Simulation summary

In experiments on KZnAs (P63/mmc), the volume is 26.43 Å³/atom (diffraction). With optB86b-vdW, we obtain for KZnAs [P63/mmc] a volume per atom of 26.0 Å3/atom.
With DFT-r2SCAN, we obtain for MgHgMoO$_{4}$ [F-43m, No. 216] a ρ of 4.08 g/cm³, an energy above the convex hull of competing phases of 77 meV per atom and a cohesive energy of 4.80 eV per atom.